DFT-PBEsol gives Ta3FeCo7Sn in R3m (at 12 GPa) a calculated band gap of 0.00 eV.

DFT-PBEsol predicts that Cs1 Sc1 Te2 in Ama2, #40 (on the lattice of CsAlTe2) has a G_VRH of 4.10 GPa, a Hill-averaged Young's modulus of 10.52 GPa, a νH of 0.281, a longitudinal wave velocity of the polycrystalline aggregate of 1.821 km s⁻¹ and an isotropic aggregate VS of 1.005 km s⁻¹.

vdW-DF3-opt2 gives Cr2N (dichromium nitride) in I41/amd, #141 an electronic DOS in a window of about ±0.2 eV centered on the Fermi energy of 0.987 states/eV per atom.

DFT-r2SCAN predicts that SbTlF6 in R-3 (remark: doubtful: two programs disagree under PBEsol) has a lattice parameter along the a axis of 5.574 Å. Experiment gives SbTlF6 (R-3) a = 7.67 Å (powder X-ray diffraction).

HSE06+D3 gives CClF3 (CFC-13) in Cmc21, #36 a calculated min. direct gap of 8.693 eV.

LAK predicts that MgScBi in P4/nmm has an electronic DOS in a window of about ±0.2 eV centered on the Fermi energy of 0.712 states/eV per atom.

DFT (LDA) predicts that Al4 As3 Bi3 Ga2 in P3m1, #156 has a reflectivity R(λ = 589 nm) of 42.09 %, a n(589 nm) of 4.282, an extinction coefficient κ (λ = 589 nm) of 1.296, a n(193 nm) of 0.860 and an extinction coefficient κ (λ = 193 nm) of 2.304.

TASK predicts that SiO2 in P21/c (-1.5% biaxial strain in the (100) plane) has a me* of 0.58 m_e. When SiO2 (amorphous) is measured, the electron mass is 0.5 m_e (film, tunnelling effective mass, thermally grown thin oxide, Fowler-Nordheim tunnelling).

DFT-HSE06 predicts that Ga1 Pd2 in C2/m, #12 has a formation enthalpy of -0.77 eV/atom. In the lab, Ga1 Pd2 (Pnma) shows a formation enthalpy of -0.667 eV per atom (give or take 0.021, by high-temperature direct synthesis calorimetry).

PET-OMAD-S (machine-learned potential) predicts that Bi3 S3 Sb1 in P21/m, #11 has a lowest ω_opt(Γ) (< 0 if imaginary) of 19.84 1/cm.

DFT-HSE06 gives Ge1 O4 Sn1 in I-4m2, #119 a density of 5.922 g/cm^3, a mean NN distance of 1.913 Å, a lattice parameter along the a axis of 3.850 Å, a unit cell dimension c of 9.658 Å and an average Sn-site bond length (6 nearest neighbors) of 2.029 Å.

MACE-MPA-0 (machine-learned potential) predicts that Cu1 Ir1 Mo4 Ta1 W1 in Pmm2, #25 (remark: without LO-TO splitting) has a top zone-centre optical mode of 185 1/cm.

DFT-PBEsol gives GaBP2 in R3m a lowest ω_opt(Γ) (< 0 if imaginary) of 70.52 1/cm.

SevenNet-0 (machine-learned potential) gives Al3 S1 Se3 in R-3m, #166 an elastic modulus C44 of 23.99 GPa, a νH of 0.329, a longitudinal wave velocity of the polycrystalline aggregate of 5.155 km s⁻¹, an isotropic aggregate VS of 2.601 km s⁻¹ and a Debye temperature (elastic) of 314.7 K.

PET-MAD-S 1.6 (machine-learned potential) predicts that Cu2 Ge1 S1 Se2 in Cmc21, #36 (remark: without LO-TO splitting) has a top zone-centre optical mode of 311 1/cm.

DFT-PBEsol gives Al1 Ga1 N1 Sb1 in P3m1, #156 a calculated band gap of 0.00 eV.

DFT-r2SCAN gives Hf1 Ta4 W5 in P4/mmm, #123 (remark: doubtful: two programs disagree under PBEsol) a n(589 nm) of 2.568, an extinction coefficient κ (λ = 589 nm) of 2.640 and an extinction coefficient κ (λ = 193 nm) of 3.392.

DFT-HSE06 gives Au2 Pd1 Y4 Zn1 in R-3m, #166 (-1% uniaxial strain along [11-20]) a calculated band gap of 0.00 eV.

r2SCAN+SOC predicts that Br6 Cd1 Cr1 K1 in P312, #149 has a net magnetization of 0.33 μ_B/atom.

DFT (LDA) predicts that MgTaIr2 in Fm-3m has a volume of 14.9 Å^3/atom.

DFT-r2SCAN gives HfTiIr4Zn2 in I-4m2 (-1.6% biaxial strain in the (001) plane) an electronic DOS in a window of about ±0.4 eV centered on the Fermi energy of 0.342 states/eV per atom, a total energy per atom referenced to zero strain of 0.749 meV per atom and an average in-plane stress (tensile positive) of -0.873 GPa.

DFT-PBEsol gives Ba6SnO8 in Fm-3m a static dielectric constant of 26.0.

DFT-r2SCAN gives Ge1 Mn2 Si1 in P21, #4 an average Mn-site bond length (13 nearest neighbors) of 2.666 Å.

DFT-PBEsol gives Mg3 S1 Te3 Zn1 in R3m, #160 a bulk modulus of 43 GPa.

BEEF-vdW predicts that WMo2Pt in Amm2 has a calculated band gap of 0.00 eV.

DFT-HSE06 gives AgInSn in F-43m a volume of 24.9 Å^3/atom.

DFT-r2SCAN predicts that InSb (indium antimonide) in Cmcm, #63 (+1% biaxial strain in the (010) plane) has a lattice parameter along the a axis of 6.138 Å, a unit-cell parameter b of 6.130 Å, a unit cell dimension c of 18.60 Å, a density of 6.737 g/cm^3, a mean NN distance of 2.971 Å and a minimum first-shell coordination distance d_min of Sb of 2.859 Å. Measurements on unstrained InSb (cubic -43m, F-43m) find a density of 5770 kg/m³.

DFT-HSE06 gives Cd1 Hg1 S2 in Cm, #8 a ΔE relative to the Pna21 configuration of -0.336 meV per atom.

PBEsol+DMFT predicts that Ga1 Mn1 V1 in I4mm, #107 has a highest long-lived on-site d-electron moment in the paramagnetic (PM) phase of 0.358 Bohr magnetons, a largest unscreened (instantaneous) d-shell local moment of 1.956 Bohr magnetons and a mass enhancement m*/m of 1.416.

DFT-r2SCAN predicts that Fe1 O3 Pt1 in R-3, #148 (remark: not the ground state) has a net magnetization of 0.00 μ_B/atom.

DFT-PBEsol gives Hg2 Pb2 Se1 Te3 in Pmm2, #25 a formation enthalpy of -0.20 eV/atom.

WC gives ErP in Fm-3m (+3.6% biaxial strain in the (110) plane) (remark: not the ground state; doubtful: the run may have ended in a false, metastable or unconverged electronic or spin state) an electronic DOS in a window of about ±0.2 eV centered on the Fermi energy of 8.492 states/eV per atom, an avg. Fermi velocity vF of 0.352 10⁵ m/s, a spin polarization around the Fermi energy of -96.05 % and a max. atomic spin moment ms of 2.660 Bohr magnetons. As measured, unstrained ErP (Fm-3m) has an ordered moment of 5.7 μB (powder, for Er, neutron diffraction).